First-principles data

Formula	Space group	System	Functional	Result	measured
PbZn$_3$Se$_2$Te$_2$	Cm, No. 8	-1.2% biaxial strain in the (010) plane	HSE06@PBE	theoretical band gap 1.44 eV	-
Ga$_2$AlSb$_3$ (gallium aluminum antimonide)	I$\bar{4}$m2, No. 119	-	PW91	elastic constant C44 35.84 GPa; Poisson's ratio (Hill average) 0.241; Vickers hardness (empirical estimate) 4.362 GPa; longitudinal speed of sound in a polycrystal 4.161 km/s; transverse speed of sound in a polycrystal 2.429 km/s; elastic Debye temperature 258.0 K	-
A15 Mo$_3$Ga	Pm$\bar{3}$n, No. 223	-	DFT (LDA)	volume 14.5 Å³ per atom	volume 15.05 Å³/atom (35 K, diffraction)
MnP-type PtSi	-	-1.2% biaxial strain in the (001) plane	SevenNet-l3i5 (machine-learned potential)	volume 15.3 Å³ per atom	unstrained PtSi (Pnma): volume 14.95 Å³/atom (diffraction)